First-principles data

## Ge2SnSiO8 in Pmmm
DD-r2SCANH results
calculated bandgap energy: 4.64 eV

## hexagonal CrSi2
SCAN+rVV10 results
calculated bandgap energy: 0.64 eV
experiment: band gap = 0.3 eV (300 K)

## monoclinic Sn2Hg3Se2Te3 in C2/m, monoclinic
DFT-LDA results
calculated bandgap energy: 0.00 eV

## tetradymite-type Bi2Se2Te, ε_[0001] = +2.4%, uniaxial
HSE06+D3 results
calculated bandgap energy: 1.49 eV
experiment: unstrained Bi2Se2Te (alloy, R-3m): band gap = 0.25 eV (ARPES at 10-80 K)

## tetragonal Co5AlCu in I4mm, tetragonal, (001)-plane biaxial strain: -0.8%
r2SCAN meta-GGA results
calculated bandgap energy: 0.00 eV

## orthorhombic Li2CdSiS2Se2 in Fmm2, orthorhombic
r2SCAN0 results
calculated bandgap energy: 3.96 eV

## rhombohedral ordered Ge0.125Si0.875 in R-3m, rhombohedral, (0001)-plane biaxial strain: +2.4%
MS2 results
calculated bandgap energy: 0.00 eV

## tetragonal Sm2CrMoO8 in I-4m2, tetragonal, ε_[001] = +1.5%, uniaxial
DFT (PBEsol) results
calculated bandgap energy: 0.00 eV

## trigonal LaNiO6Br in P312, trigonal
PBEsol+DMFT results
remark: not the ground state
calculated bandgap energy: 2.42 eV

## ScAu6Zn in C2/m, P4/mmm order
HSE12s results
calculated bandgap energy: 0.00 eV

## D8m W5Si3, (110)-plane biaxial strain: +1.6%
DFT (PBEsol) results
calculated bandgap energy: 0.00 eV
experiment: unstrained W5Si3 (I4/mcm): band gap = 0 eV (a metal, no gap)

## orthorhombic LaIrPd in Imma, orthorhombic, (001)-plane biaxial strain: +1.5%
r2SCAN meta-GGA results
calculated bandgap energy: 0.00 eV